Computed values

Calculations on an atomically thin sheet of FeBi<sub>2</sub>Se<sub>4</sub> with WC yield a vacuum work function of 4.79 eV.

With SevenNet-0 (machine-learned potential), we obtain for Li<sub>2</sub>AuAs in Fm-3m (remark: doubtful: the cell is unstable against strain in DFT) a C<sub>11</sub> of 16.19 GPa, a C<sub>12</sub> of 57.59 GPa and a C<sub>44</sub> of 19.71 GPa.

With DFT (PBE), we obtain for Mo<sub>3</sub>P (trimolybdenum phosphide) in I-42m (-0.5% biaxial strain in the (001) plane) a mean atomic volume of 14.6 Å^3/atom. In experiments on unstrained Mo3P (I-42m), the volume is 14.46 Å³/atom (173 K, diffraction).

With PET-OMat-S (machine-learned potential), we obtain for Zr<sub>4</sub>MgAlC<sub>2</sub> in P-6m2 (remark: without LO-TO splitting) a maximum zone-center phonon frequency (no LO-TO splitting) of 559 1/cm.

With PBE+D3(BJ), we obtain for InGaTe2 in P-6m2 a crystal density of 5.602 g cm⁻³, a mean nearest-neighbour distance of 2.694 Å, a lattice parameter a of 4.191 Å, a unit cell dimension c of 17.14 Å and a mean distance between the tellurium site and the 3 closest atoms of 2.773 Å.

With hybrid DFT (HSE06), we obtain for an atomically thin sheet of ZrSeTe a calculated band gap of 0.47 eV.

With hybrid DFT (HSE06), we obtain for ordered In<sub>0.875</sub>Al<sub>0.125</sub>P in P-42m a calculated band gap of 1.69 eV.

With DFT (PBE), we obtain for CaCdZnS<sub>3</sub> in P3m1 (+1% biaxial strain in the (0001) plane) a relative change in the (0001) interplanar spacing of -0.757 %.

With WC, we obtain for IrCo<sub>2</sub> in Immm a net magnetization of 0.00 μB/atom.

With DFT (r2SCAN), we obtain for HfZrCN in Cm (remark: doubtful: it includes the strain energy of another functional's geometry) an energy relative to the ordered Pmm2 structure of 12.94 meV/atom.

Calculations on YAlN<sub>2</sub> in P3m1 with HSE06@PBE yield a calculated E<sub>g</sub>^dir of 3.296 eV.

With DFT-LDA, we obtain for Mn<sub>2</sub>Al<sub>2</sub>PbSi in P4mm (spins ferromagnetic) a lattice parameter a of 3.966 Å, a unit cell dimension c of 5.867 Å, a crystal density of 7.183 g cm⁻³ and a mean nearest-neighbour distance of 2.494 Å.

With HSE06@PBE, we obtain for ordered In<sub>0.5</sub>Ga<sub>1.5</sub>O<sub>3</sub> in R3 a calculated E<sub>g</sub>^dir of 3.550 eV. Measurements on In0.5Ga1.5O3 (alloy, monoclinic beta-Ga2O3 type (dominant), C2/m) find a band gap of 4.55 eV (film).

Calculations on MgVAsO6 in Cm (+1.5% uniaxial strain along [001], other dimensions held) with DFT (r2SCAN) yield a mean nearest-neighbour distance of 1.736 Å, a shortest As–neighbor distance in the first coordination shell of 1.653 Å and a largest As–ligand distance in the first coordination shell of 1.870 Å.

Calculations on La<sub>3</sub>Ag<sub>3</sub>Si<sub>2</sub>Ge in P-6 (+0.5% biaxial strain in the (0001) plane) with DFT (PBE) (remark: doubtful) yield a density of states within about 0.2 eV of the Fermi energy of 0.163 states/eV per atom.

Calculations on ordered Mg<sub>0.5</sub>Zn<sub>0.5</sub>O in P3m1 (P3m1 order with 17% unlike pairs) with rigid-ion Morse (force field) yield a mean atomic volume of 11.8 Å^3/atom.

Calculations on Hf<sub>2</sub>TiVO<sub>8</sub> in P2/m with rSCAN (remark: doubtful: it includes the strain energy of another functional's geometry) yield a ΔE<sub>f</sub> of -3.40 eV/atom.

With MACE-MPA-0 (machine-learned potential), we obtain for V<sub>2</sub>CoAu in P4/mmm a lowest q = 0 optical phonon frequency ν<sub>opt</sub> (minus sign if imaginary) of 98.28 1/cm.

With HSE06@PBE, we obtain for GeSi<sub>2</sub>O<sub>6</sub> in C222 (-1% biaxial strain in the (001) plane) a calculated E<sub>g</sub>^dir of 6.447 eV.

Calculations on YAuH<sub>2</sub>O<sub>4</sub> in Pm with DFT (PBEsol) yield a calculated band gap of 0.00 eV.

Calculations on Ta<sub>2</sub>S<sub>5</sub> in Pbam with DFT (PBE) yield an average electron effective mass of 0.39 m₀.

Calculations on GeHfO<sub>4</sub> in P2<sub>1</sub>/m with DFT (PBE) (remark: doubtful) yield an orientationally averaged effective hole mass (harmonic average) of 4.000 m₀.

With DFT (r2SCAN), we obtain for a sheet of WSe2 an average in-plane Young's modulus of the sheet of 123.7 N/m.

With DFT (r2SCAN), we obtain for ordered Hf<sub>0.5</sub>Zr<sub>0.5</sub>S<sub>2</sub> in P2<sub>1</sub>/m a ΔE<sub>f</sub> of -1.77 eV/atom.